* TaNbSi$_4$ in P4/mmm, No. 123: rev-vdW-DF2 (remark: without LO-TO splitting) highest-frequency Γ mode without LO–TO splitting 334 cm⁻¹
* TaWN in P3m1, No. 156: PBEsol (remark: without LO-TO splitting) highest-frequency Γ mode without LO–TO splitting 530 cm⁻¹
* Ti$_2$CuAl in I4/mmm, No. 139: EAM (force field) (remark: without LO-TO splitting) highest-frequency Γ mode without LO–TO splitting 310 cm⁻¹
* VAlN2 in P-4m2: MACE-MPA-0 (machine-learned potential) (remark: without LO-TO splitting) highest-frequency Γ mode without LO–TO splitting 602 cm⁻¹
* TiNbRu$_2$ in P4/mmm, No. 123: PBEsol (remark: without LO-TO splitting) highest-frequency Γ mode without LO–TO splitting 295 cm⁻¹
* ScAuC in P6$_3$mc, No. 186: PBEsol (remark: without LO-TO splitting) highest-frequency Γ mode without LO–TO splitting 445 cm⁻¹
* Ta$_2$WCu in P4/mmm, No. 123: r2SCAN (remark: without LO-TO splitting) highest-frequency Γ mode without LO–TO splitting 197 cm⁻¹
* TiWGe in R3m, No. 160: MACE-MPA-0 (machine-learned potential) (remark: doubtful: it relaxed to a cell whose proportions differ from the given one's by over 8%; without LO-TO splitting) highest-frequency Γ mode without LO–TO splitting 251 cm⁻¹
* beta-cristobalite-type germanium dioxide in I$\bar{4}$2d, No. 122: PBEsol (remark: without LO-TO splitting) highest-frequency Γ mode without LO–TO splitting 895 cm⁻¹ [lab value: GeO2 (rutile, P42/mnm): highest zone-centre phonon = 870 cm⁻¹ (single crystal, B2g, Raman)]
* beta-brass (CuZn) in Pm$\bar{3}$m, No. 221, +1% (111) biaxial strain: PBEsol (remark: without LO-TO splitting) highest-frequency Γ mode without LO–TO splitting 214 cm⁻¹
* alpha-tin, +1% (001) biaxial strain: PBEsol (remark: without LO-TO splitting) highest-frequency Γ mode without LO–TO splitting 181 cm⁻¹ [lab value: Sn (diamond cubic (alpha-Sn), Fd-3m): highest zone-centre phonon = 198 cm⁻¹ (film, 300 K, Raman spectroscopy)]
* hexagonal close-packed zirconium, P = 2 GPa: r2SCAN (remark: without LO-TO splitting) highest-frequency Γ mode without LO–TO splitting 154 cm⁻¹
* hexagonal close-packed yttrium: PET-OMAD-S (machine-learned potential) (remark: without LO-TO splitting) highest-frequency Γ mode without LO–TO splitting 122 cm⁻¹
* zinc-blende InP in F-43m, +2% uniaxial strain along [111], other dimensions held: PET-OMat-S+D3(BJ) (machine-learned potential) (remark: without LO-TO splitting) highest-frequency Γ mode without LO–TO splitting 290 cm⁻¹ [lab value: unstrained InP (zinc blende, F-43m): highest zone-centre phonon = 305 cm⁻¹ (single crystal, 300 K, Raman scattering)]
* delafossite LaCuO$_2$ in R$\bar{3}$m, No. 166: PBEsol (remark: without LO-TO splitting) highest-frequency Γ mode without LO–TO splitting 648 cm⁻¹ [lab value: highest zone-centre phonon = 652 cm⁻¹ (3-layer polytype, powder, Raman)]
* RuCu2Al in Fm-3m: PBEsol (remark: without LO-TO splitting) highest-frequency Γ mode without LO–TO splitting 277 cm⁻¹
* KLaS2 in R-3m, +3% biaxial strain in the (0001) plane: LDA (remark: without LO-TO splitting) highest-frequency Γ mode without LO–TO splitting 233 cm⁻¹
* AlPS$_4$ (aluminum thiophosphate) in I$\bar{4}$, No. 82: PET-OMat-S (machine-learned potential) (remark: without LO-TO splitting) highest-frequency Γ mode without LO–TO splitting 524 cm⁻¹
* alpha-Ti in P63/mmc, +0.8% biaxial strain in the (0001) plane: r2SCAN (remark: without LO-TO splitting) highest-frequency Γ mode without LO–TO splitting 175 cm⁻¹
* CuAl3 in Pm-3m: PET-OMAD-S (machine-learned potential) (remark: without LO-TO splitting) highest-frequency Γ mode without LO–TO splitting 328 cm⁻¹
* CdZnS2 in P-4m2: PBEsol (remark: without LO-TO splitting) highest-frequency Γ mode without LO–TO splitting 305 cm⁻¹
* HfNi$_2$Si$_2$ in I4/mmm, No. 139: PET-OMAD-S (machine-learned potential) (remark: without LO-TO splitting) highest-frequency Γ mode without LO–TO splitting 523 cm⁻¹
* rock-salt scandium nitride in Fm$\bar{3}$m, No. 225: PBEsol (remark: without LO-TO splitting) highest-frequency Γ mode without LO–TO splitting 304 cm⁻¹ [lab value: ScN (Fm-3m): highest zone-centre phonon = 340.7 cm⁻¹ (film, spectroscopic ellipsometry)]
* magnesite (MgCO3) in R-3c, +0.5% biaxial strain in the (0001) plane: PBEsol (remark: without LO-TO splitting) highest-frequency Γ mode without LO–TO splitting 1443 cm⁻¹ [lab value: unstrained MgCO3 (R-3c): highest zone-centre phonon = 1446 cm⁻¹ (single crystal, Raman)]